Simulation summary

compound, space group, case, theory, result, lab value
wurtzite AlSb, "P63mc, hexagonal", "ε_[0001] = -0.75%, uniaxial", revPBE+D3(BJ), mean atomic volume 28.3 Å3/atom, unstrained AlSb (F-43m): volume 28.86 Å³/atom (diffraction)
monoclinic Fe5CoNi2B8, "Pm, monoclinic", "ε = +2% along [100], all other strain components zero", GGA-PBEsol, electronic density of states near the Fermi level (within about 0.4 eV) 0.640 states/eV per atom; spin polarization around the Fermi energy -47.65 %; maximum local spin moment 1.082 μB; total energy per atom referenced to zero strain 3.569 meV/atom; uniaxial stress (tension positive) 7.410 GPa, -
orthorhombic MnFeCo2Ni4, "Pmm2, orthorhombic", "ε_[100] = +2%, uniaxial", GGA-PBE, electronic density of states near the Fermi level (within about 0.2 eV) 0.937 states/eV per atom; spin polarization around the Fermi energy -33.66 %; maximum local spin moment 3.090 μB; total energy per atom referenced to zero strain 1.813 meV/atom; uniaxial stress (tension positive) 3.005 GPa, -
hexagonal Ta5VN6, "P-62m, hexagonal", -, r²SCAN, mean atomic volume 11.1 Å3/atom, -
monoclinic In3P2As, "Cm, monoclinic", biaxially strained by -3% in the (001) plane, GGA-PBEsol, cell length a 17.75 Å; unit-cell edge length b 4.084 Å; c lattice constant 8.608 Å; volumetric mass density 5.261 g cm⁻³; average nearest-neighbor distance 2.527 Å; minimum distance from P to its nearest neighbors 2.507 Å, -
SrZnSbF, P4/nmm, -, SevenNet-0+D3(BJ) (machine-learned potential), mean atomic volume 21.6 Å3/atom, -
tetragonal MgHfO3, "P4mm, tetragonal", -, rSCAN, calculated bandgap energy 2.70 eV, -
orthorhombic MoNbS4, "Cmmm, orthorhombic", -, PET-OMat-S (machine-learned potential), heat of formation -0.66 eV per atom, -
In4PSb3, P3m1, on the lattice of In4AsSb3, GGA-PBEsol, average nearest-neighbor distance 2.736 Å; P-site bond length averaged over the 4 nearest neighbours 2.672 Å, -
cubic AgAu2In, "F-43m, cubic", -, PET-MAD-S 1.6 (machine-learned potential), heat of formation -0.06 eV per atom, -
CdNiSe2, R3m, -0.8% biaxial strain in the (0001) plane, PET-OMat-S (machine-learned potential), total energy per atom referenced to zero strain 0.683 meV/atom; mean in-plane stress (negative in compression) -0.394 GPa, -
monoclinic ZrMoS4, "Cm, monoclinic", -, optB88-vdW, mean atomic volume 20.1 Å3/atom, -